DFT results

When rock-salt PbSe (space group Fm-3m) is calculated with rVV10, the unit-cell edge length a is 6.251 Å. Measurements on it find a = 6.147 Å (300 K).

When hcp zinc (space group P6_3/mmc, no. 194) is calculated with revPBE, the unit-cell edge length a is 2.683 Å and the lattice parameter c is 5.019 Å. Experiment gives it a = 2.665, c = 4.947 Å (293 K).

When HfAg (space group P4/nmm) is calculated with BLYP, the unit-cell edge length a is 3.484 Å and the lattice parameter c is 6.803 Å.

We ran revPBE on β-magnesium molybdate and found that its unit-cell edge length a is 10.506 Å, its b lattice parameter is 9.536 Å, its lattice parameter c is 7.150 Å and its lattice angle β is 106.04 deg.

We ran r²SCAN+D4 on cobalt phosphorus trisulfide (space group C2/m, no. 12) and found that its unit-cell edge length a is 5.871 Å, its b lattice parameter is 10.209 Å, its lattice parameter c is 6.641 Å and its lattice angle β is 107.40 deg. Measurements on it find a = 5.844, b = 10.127, c = 6.562 Å (monoclinic C2/m, diffraction, on the paper's own axes).

When arsenic(III) iodide (space group R-3, no. 148) is calculated with LAK, the unit-cell edge length a is 7.381 Å and the lattice parameter c is 22.569 Å. Experiment gives it a = 7.208, c = 21.415 Å (rhombohedral molecular, 300 K, hexagonal setting, synchrotron powder XRD).

When full-Heusler Ru2HfSn is calculated with HSE06, the unit-cell edge length a is 6.385 Å.

When antiferroelectric potassium cyanide is calculated with r2SCAN, the unit-cell edge length a is 4.232 Å, the b lattice parameter is 6.142 Å and the lattice parameter c is 5.303 Å. In the lab, KCN (Pmmn) shows a = 4.2 Å (neutron diffraction, on the paper's own axes).

We ran revPBE on α-sodium iridate and found that its unit-cell edge length a is 5.578 Å, its b lattice parameter is 9.649 Å, its lattice parameter c is 5.720 Å and its lattice angle β is 109.47 deg. Measurements on it find a = 5.427, b = 9.395, c = 5.614 Å (monoclinic honeycomb, single crystal, x-ray diffraction, on the paper's own axes).

We ran r2SCAN on carlinite (thallous sulfide) and found that its unit-cell edge length a is 12.358 Å and its lattice parameter c is 18.806 Å. When it is measured, a = 12.12, c = 18.175 Å (carlinite).

When copper(I) hydride (space group P6_3mc, no. 186) is calculated with vdW-DF2, the unit-cell edge length a is 2.953 Å and the lattice parameter c is 4.826 Å. Experimentally, it has a = 2.89, c = 4.61 Å (wurtzite, X-ray and neutron diffraction).

We ran PBE+D3 on stannite-type copper cadmium tin selenide and found that its unit-cell edge length a is 5.834 Å and its lattice parameter c is 11.426 Å. Experimentally, Cu2CdSnSe4 (I-42m) has a = 5.826 Å (tetragonal).

When Na2Ta4O11 (space group R-3c, no. 167) is calculated with HSE06, the unit-cell edge length a is 6.204 Å and the lattice parameter c is 36.658 Å. Measurements on it find a = 6.198 Å (natrotantite).

When Ba2ZnV2O8 (space group P2_1/c, no. 14) is calculated with optB86b-vdW, the unit-cell edge length a is 7.886 Å, the b lattice parameter is 16.129 Å, the lattice parameter c is 6.171 Å and the lattice angle β is 90.39 deg.

We ran r²SCAN+D4 on cubic silver(I) tungstate and found that its unit-cell edge length a is 9.305 Å. In experiments on Ag2WO4 (Fd-3m), a = 9.35 Å (powder).

When orthorhombic SrPbO3 (space group Pnma) is calculated with r²SCAN+D3, the unit-cell edge length a is 5.994 Å, the b lattice parameter is 8.327 Å and the lattice parameter c is 5.856 Å. When it is measured, a = 5.952 Å (14 K, powder XRD, on the paper's own axes).

When Ba3Er2P4S16 (space group Pbcn, no. 60) is calculated with vdW-DF3-opt2, the unit-cell edge length a is 18.959 Å, the b lattice parameter is 10.181 Å and the lattice parameter c is 12.522 Å. Experiment gives Ba3Er2P4S16 (Pbcn) a = 19.078, b = 10.241, c = 12.568 Å (293 K, diffraction, on the paper's own axes).

When LaAuSb2 (space group P4/nmm, no. 129) is calculated with PBE, the unit-cell edge length a is 4.495 Å and the lattice parameter c is 10.531 Å. As measured, it has a = 4.434, c = 10.472 Å (tetragonal ZrCuSi2 type, powder XRD).

When TiCl4 (space group P21/c) is calculated with revPBE+D3, the unit-cell edge length a is 9.563 Å, the b lattice parameter is 6.429 Å, the lattice parameter c is 9.567 Å and the lattice angle β is 101.90 deg.

We ran PBE0 on rock-salt rubidium iodide (space group Fm-3m, no. 225) and found that its unit-cell edge length a is 7.445 Å. When it is measured, a = 7.342 Å (fcc, 298 K).

When scheelite yttrium lithium fluoride is calculated with revPBE+D3, the unit-cell edge length a is 5.211 Å and the lattice parameter c is 10.811 Å. When LiYF4 (I41/a) is measured, a = 5.175, c = 10.74 Å (scheelite type).

We ran vdW-DF3-opt2 on indium(III) nitride and found that its unit-cell edge length a is 3.554 Å and its lattice parameter c is 5.752 Å. Measurements on InN (P63mc) find a = 3.53, c = 5.69 Å.

We ran BEEF-vdW on CaZn2N2 (space group P-3m1, no. 164) and found that its unit-cell edge length a is 3.491 Å and its lattice parameter c is 6.068 Å. Measurements on it find a = 3.464, c = 6.01 Å (powder X-ray diffraction).

We ran PBE+D3 on copper zinc silicon sulfide (space group Pmn2_1, no. 31) and found that its unit-cell edge length a is 7.274 Å, its b lattice parameter is 6.373 Å and its lattice parameter c is 6.097 Å. In experiments on it, a = 7.437, b = 6.4, c = 6.139 Å (single crystal, 296 K, single-crystal X-ray diffraction, on the paper's own axes).